Calculated properties

At the PBEsol level, Mg6S3Se2Te [R3m, #160] shows a directional harmonic mean hole mass ⟨1/mh*⟩⁻¹ of 0.461 m₀. At the LDA (VWN) level, PtNi2 [P-3m1, #164] shows a net spin moment of 0.50 μ_B/atom. At the SevenNet-0 (machine-learned potential) level, Ti6C5N [C2/m, #12] shows a heat of formation of -1.10 eV per atom. At the PBEsol level, CrRh5 [P4/mmm, #123] shows a density of states within about 0.2 eV of the Fermi energy of 1.131 states/eV per atom. According to PBEsol, NpPd2Si2 [I4/mmm, #139] (biaxial ε∥ = +1.2%, (110) plane) (remark: not the ground state) has a strain perpendicular to the (110) plane of -1.610 %. At the PBEsol+DMFT level, Tl2RhF6 [Fm-3m] (-1% uniaxial strain along [110]) (remark: doubtful: the cells may differ in a second way, such as a distortion that only some of them made, so their differences needn't come from the stated change) shows a theoretical VBM–CBM gap of 0.00 eV. According to PBEsol, Ta2Re [I4/mmm, #139] (remark: without LO-TO splitting) has an ω_max(Γ) of 208 cm-1. According to r2SCAN, Mn3HgS4 [Pmm2, #25] (remark: not the ground state) has a net spin moment of 1.88 μ_B/atom. According to HSE06, RbK4CuAs2 [R-3m, #166] has a theoretical VBM–CBM gap of 1.30 eV. At the optB88-vdW level, Ti8FeCo3In4 [P1, #1] shows a theoretical VBM–CBM gap of 0.00 eV. At the r2SCAN level, Co4P4Se3S [R3, #146] (biaxial ε∥ = +3%, (11-20) plane) shows a theoretical VBM–CBM gap of 0.83 eV. According to r2SCAN+D3(BJ), Sr3Bi2S4Te2 [R-3m, #166] has a CBM effective mass of 0.22 m₀. According to MS-PBEl, TaAu3 [Fm-3m] has a density of states within about 0.2 eV of the Fermi energy of 0.402 states/eV per atom and an average Fermi velocity of 6.145 10⁵ m/s. At the HSE06+D3 level, Se2S [P1, #1] (biaxial ε∥ = -2.4%, (001) plane) shows a V/N of 31.7 Å^3/atom. According to r2SCAN+D4, elemental silicon-V (unrelaxed symmetry: Cmcm) has a theoretical VBM–CBM gap of 0.00 eV. In experiments on Si (diamond cubic, Fd-3m), the band gap is 1.12 eV (300 K, absorptance spectroscopy with Tauc analysis). According to r2SCAN, LiAg2TaSe4 [Ima2, #46] has a heat of formation of -0.51 eV per atom. At the evGW0@r2SCAN level, Pb2Zn2SeTe3 [P-4m2, #115] shows a theoretical VBM–CBM gap of 0.51 eV. According to PBEsol, TaCoPt2Al4 [P4/mmm, #123] has a density of states within about 0.2 eV of the Fermi energy of 0.476 states/eV per atom, a spin polarization ratio near the Fermi energy of -5.59 %, a maximum atom-resolved spin moment of 0.582 μ_B, a magnetocrystalline anisotropy per atom (positive favours an easy axis over an easy plane) of -0.023 meV/atom, a uniaxial magnetocrystalline anisotropy constant Ku (positive for easy axis) of -0.263 MJ/m³ and an orbital moment m_orb of the most strongly magnetic element of 0.018 μ_B. At the PBEsol level, Sc2Ti3N4 [P-3m1, #164] shows a heat of formation of -1.84 eV per atom. At the PET-OMat-S (machine-learned potential) level, Co2Ge (dicobalt germanide) [Pnma, #62] (-0.8% axial strain in the [010] direction) shows a strain energy per atom of 0.519 meV/atom and a tension-positive uniaxial stress of -1.813 GPa. According to PBEsol+DMFT, MgNi2TaO6 [R3, #146] has a maximum long-time d-shell magnetic moment in the paramagnetic phase of 1.419 μ_B, a maximum short-time (τ = 0) d-shell moment of 1.699 μ_B and a mass enhancement m*/m of 5.288. At the LDA+U level, BaPdC2O6 [R-3m] shows a density of states within about 0.2 eV of the Fermi energy of 0.237 states/eV per atom. According to rMS-RPBEl, La4GeAsTe2 [P2/m, #10] (biaxial ε∥ = +1%, (010) plane) has a density of states within about 0.2 eV of the Fermi energy of 0.338 states/eV per atom. At the optB88-vdW level, C4H4I2ZnN2 [Imma, #74] (pressure: 1.5 GPa) shows a CBM effective mass of 1.25 m₀. At the HSE06 level, Y4BiSbS4 [P4/mmm, #123] shows a theoretical VBM–CBM gap of 0.00 eV. According to B1WC, SrMg3PbN4 [P1, #1] (Cm configuration, 46% heteroatomic pairs) (remark: doubtful: a label or description may not fit the structure that was computed) has a theoretical VBM–CBM gap of 1.47 eV. According to HSE06, L10 titanium monoaluminide (-0.5% axial strain in the [001] direction) has a theoretical VBM–CBM gap of 0.00 eV. In experiments on unstrained TiAl (phase not stated), the band gap is 0 eV (metallic, no gap). At the r2SCAN level, LaPt2Sn2 [P4/nmm, #129] shows a V/N of 22.8 Å^3/atom. According to r2SCAN, Ta2MoGa2 [P4/mbm, #127] has a unit-cell edge length a of 6.727 Å, a length of lattice vector c of 3.532 Å, a theoretical density of 12.41 g/cm3 and a mean NN distance of 2.535 Å. At the r2SCAN+D3(BJ) level, C2H6Mg [P21/c] shows a V/N of 8.3 Å^3/atom. At the r2SCAN level, Rb2CoF4 [I4/mmm, #139] shows a density of states within about 0.2 eV of the Fermi energy of 0.613 states/eV per atom, a spin polarization ratio near the Fermi energy of -100 % and a maximum atom-resolved spin moment of 2.749 μ_B. According to PET-OMat-S (machine-learned potential), Mg4In3Cd [P4/mmm, #123] (remark: doubtful: it relaxed to a cell whose proportions differ from the given one's by over 8%) has a C44 of 11.11 GPa, a Poisson's ratio νH in the Hill approximation of 0.376, a polycrystalline longitudinal sound velocity of 3.323 km s⁻¹, a polycrystalline transverse sound velocity of 1.481 km s⁻¹ and an elastic Debye temperature θD of 174.6 K.